Rb2SnCl6 (P-3m1) was studied in evGW0@r²SCAN, where its theoretical lowest direct bandgap equals 5.736 eV. Measurements on Rb2SnCl6 (Fm-3m) find an optical gap of 4.42 eV (powder, diffuse reflectance).

ScZnPO (P4/nmm) was studied in DFT-r2SCAN, where its theoretical lowest direct bandgap equals 1.589 eV.